Li3TaSSe3 (space group R3m) was studied in DD-r2SCANH, where its calculated electronic band gap equals 4.96 eV.
Within r2SCAN, KMgBi (space group P4/nmm) (at 4 GPa) is found to have a lowest zone-center optical phonon frequency (negative if imaginary) of 61.52 1/cm, a κ_l,avg (300 K) of 6.259 W/(m·K), a lattice thermal conductivity κ_⊥ (normal to c) at 300 K of 7.919 W/(m·K), a lattice contribution to the c-axis thermal conductivity at 300 K of 2.940 W/(m·K) and a κ_l,avg (300 K, no isotope scattering) of 6.389 W/(m·K). Experimentally, KMgBi (P4/nmm) at ambient pressure has a thermal conductivity of 0.929 W/(m K) (single crystal, along c, 300 K, steady-state heater and sink) and a thermal conductivity of 3.4 W/(m K) (single crystal, in the basal plane, 300 K, steady-state heater and sink).
Sc2SrBaS6 (space group Cm) was studied in MACE-MPA-0+D3(BJ) (machine-learned potential) (remark: without LO-TO splitting), where its highest Γ-point phonon frequency equals 436 1/cm.
Be3Sr3SbAs2H3 (space group R3) was studied in r2SCAN-L, where its volume equals 17.2 Å³/atom.
Within r2SCAN, Zn2Cd2CaSe5 (space group R3m) is found to have a volume of 27.4 Å³/atom.
Sn2NbHf3 (space group Amm2) was studied in MACE-MPA-0 (machine-learned potential), where its polycrystalline shear modulus in the Voigt-Reuss-Hill approximation equals 36.59 GPa, its Hill-averaged Young's modulus equals 99.61 GPa, its maximum phonon frequency at Γ (simulation cell) equals 133.3 1/cm, its ΔH_mix relative to Nb2Sn (I4/mmm) and Hf2Sn (I4/mmm) equals -7.524 meV/atom, its VRH Poisson's ratio equals 0.361 and its polycrystalline P-wave velocity equals 3.837 km s⁻¹.
Within r2SCAN, PtAl (space group Pmma) (keeping the CoPt lattice) is found to have a near-Fermi-level density of states (DOS, window half-width ≈ 0.4 eV) of 0.255 states/eV per atom and a maximum phonon frequency at Γ (simulation cell) of 372.7 1/cm.
Within EAM (force field), Mo8Ta (space group I4/mmm) is found to have an elastic modulus C44 of 110.6 GPa, a VRH Poisson's ratio of 0.302, a polycrystalline P-wave velocity of 6.091 km s⁻¹, a transverse wave speed c_T in a polycrystalline solid of 3.243 km s⁻¹ and an elastic Debye temperature θ_D of 429.6 K.
Within PET-MAD-S 1.6 (machine-learned potential), Zn5MgS4Te2 (space group P3m1) is found to have a bulk modulus of 60 GPa.
CuHg2InSe4 (space group I-4) was studied in PBEsol, where its volume equals 26.3 Å³/atom.
Within optB88-vdW, CaCsP (space group P4/nmm) (remark: without LO-TO splitting) is found to have a highest Γ-point phonon frequency of 242 1/cm.
MgCdSi2P4 (space group I-4) was studied in HISS, where its calculated electronic band gap equals 2.39 eV.
Zn2NbZr3 (space group P4/mmm) was studied in MACE-MPA-0 (machine-learned potential), where its bulk modulus equals 101 GPa.
Within Stillinger-Weber (force field), HgZn3S2Se2 (space group R3m) is found to have a lowest zone-center optical phonon frequency (negative if imaginary) of 47.93 1/cm.
SnLiIn (space group F-43m) was studied in r2SCAN, where its electrical resistivity at 300 K equals 21.4 μΩ·cm.
Within rVV10, W3MoS4O4 (space group Pm) (-3% uniaxial strain along [100], other dimensions held) (remark: without LO-TO splitting) is found to have a highest Γ-point phonon frequency of 622 1/cm.